ZnTiTa2O8 (zinc titanium tantalum oxide) in P2, no. 3; a hybrid's calculation of manganese's light (HSE06 ΔSCF on r2SCAN+U's structure, scaled to measurement); Mn²⁺ photoluminescence (PL) energy: 1.776 eV
rhombohedral bismuth iron oxide in R3c, no. 161, neutral iron vacancy, Fe-rich; r2SCANh; defect formation enthalpy ΔH_f: 6.81 eV